Computed values

crystal  space group  case  functional  remark  result  experiment
Hf$_2$ZrS$_4$Te$_2$  -  neutral antisite tellurium on the hafnium sublattice (Te$_{Hf}$) in a sheet, 36-atom cell  PBE+rVV10L  -  ionization potential 5.65 eV  -
rock-salt LaS  -  -  r2SCAN+D3(BJ)  -  density of states within about 0.2 eV of the Fermi level 0.542 states/eV per atom; mean Fermi velocity 7.362 10⁵ m/s  -
rhombohedral BaTiO3  R3m  -  DFT (PBE)  -  static dielectric constant 31.7  static permittivity 500 (trigonal perovskite, 173 to 203 K, approximate, below 100 MHz)
tetragonal magnesium zinc oxide MgZnO$_2$ (110)  P4/mmm  4.2 Å film  revPBE  -  ionization potential 4.45 eV  -
4H-SnS$_2$  -  -  GLLB-SC  -  calculated band gap 2.12 eV  band gap 2.22 eV (4-layer polytype, optical absorption)
rhombohedral intermetallic MoRh  R$\bar{3}$m  neutral antisite rhodium on the molybdenum sublattice (Rh$_{Mo}$), under -1% of biaxial strain in the (0001) plane ({111} on the underlying cubic axes), 32-atom cell, Mo-rich  r2SCAN meta-GGA  -  formation energy -0.60 eV  -
monoclinic indium gallium aluminum nitride InGa$_2$Al$_2$N$_5$  Cm  neutral antisite indium on the aluminum sublattice (In$_{Al}$) (site 2 of 2), 30-atom cell, from the pure elements  DFT-LDA  doubtful: it includes the strain energy of another functional's geometry  formation energy 2.88 eV  -
3R-CuRhO$_2$ (11$\bar{2}$0)  -  7.7 Å film  PET-OMAD-S (machine-learned potential)  -  surface energy 1.43 J/m2  -
rhombohedral scandium aluminum nitride Sc$_3$AlN$_4$  R$\bar{3}$m  scandium-site lead (Pb$_{Sc}$) (site 1 of 2), 1 in 12  BLYP  doubtful: it includes the strain energy of another functional's geometry  substitution energy 8.19 eV  -
cubic intermetallic FePtNi$_6$  Fm$\bar{3}$m  platinum-site gold (Au$_{Pt}$), 1 in 4  DFT (PBEsol)  -  lattice constant a 7.108 Å; mean distance from the doped site to its 12 nearest neighbours 2.535 Å; change in volume per atom 0.438 %  -
cubic sodium lithium sulfide NaLi$_3$S$_2$  Fd$\bar{3}$m  sodium-site zinc (Zn$_{Na}$), 1 in 4  r2SCAN meta-GGA  -  lattice constant a 11.75 Å  -
hexagonal intermetallic CoAg  P$\bar{6}$m2  -  MACE-MPA-0 (machine-learned potential)  -  elastic constant C44 34.65 GPa  -
orthorhombic yttrium scandium nitride YSc$_2$N$_3$ (010)  Immm  4.7 Å film  DFT (PBE)  -  electron affinity 2.57 eV  -
Na2AgIn3S6  C2/m  (010) surface, 11.3 Å film  r2SCAN meta-GGA  -  electron affinity 3.24 eV  -
orthorhombic titanium vanadium silicide TiVSi$_4$  F222  -  DFT (PBEsol)  -  volume 13.2 Å³/atom  -
orthorhombic palladium cobalt iridium silicide PdCoIr$_2$Si$_8$  Cmmm  -  PW91  -  density of states within about 0.4 eV of the Fermi level 0.257 states/eV per atom  -
Ga2AlSb3  P3m1  neutral Ga vacancy (site 1 of 2), 24-atom cell, from the pure elements  PET-MAD-S 1.6 (machine-learned potential)  -  formation energy 2.51 eV  -
tungsten telluride WTe$_2$  -  tungsten-site indium (In$_{W}$) in a sheet, 8.33% In  DFT (PBE)  -  work function 4.47 eV  -
orthorhombic InAl$_2$PAs$_2$ (100)  Imm2  8.2 Å film  HSE06 hybrid DFT  -  calculated band gap 1.93 eV  -
tetragonal tantalum carbide Ta$_2$C  I4/mcm  -  TPSS  -  density of states within about 0.4 eV of the Fermi level 0.460 states/eV per atom  -
WMoTe4  P-6m2  neutral Te vacancy (next to 3 Mo), 24-atom cell, from the pure elements  PET-OMat-S (machine-learned potential)  doubtful: it includes the strain energy of another functional's geometry  formation energy 2.70 eV  -
monoclinic MoSTe  Cm  2D slab, 1 layer  DFT-LDA  -  ionization potential 5.26 eV  -
orthorhombic indium scandium nitride In$_2$ScN$_3$  Cmc2$_1$  neutral indium vacancy defect (Vac$_{In}$) (site 1 of 2), 24-atom cell, from the pure elements  DFT (PBE)  -  formation energy 6.11 eV  -
monoclinic gallium aluminum oxide GaAlO$_3$  Cm  -  HSE06@PBE  -  calculated widest gap near the Fermi level 4.763 eV; calculated gap between filled and empty levels 4.763 eV  GaAlO3 (alloy, R-3c): band gap 6.45 eV (film, XPS energy-loss onset)